First-principles data

When Ca2AsI (R-3m) is calculated with r2SCAN, the volume is 31.0 Å³/atom. Measurements on it find a volume of 31.10 Å³/atom (diffraction). We ran AFQMC on cohesion (with the RPA's size correction) on SrMg2Ga2N4 (Cm) and found that its cohesive energy from auxiliary-field quantum Monte Carlo is 4.17 eV per atom and its relative correlation contribution to the cohesive energy is 46.4 %. When spinel MgV2O4 is calculated with r2SCAN, the E_form is -2.76 eV per atom. When Mn2FeTaO6 (R3) is calculated with HSE06, the E_form is -2.26 eV per atom.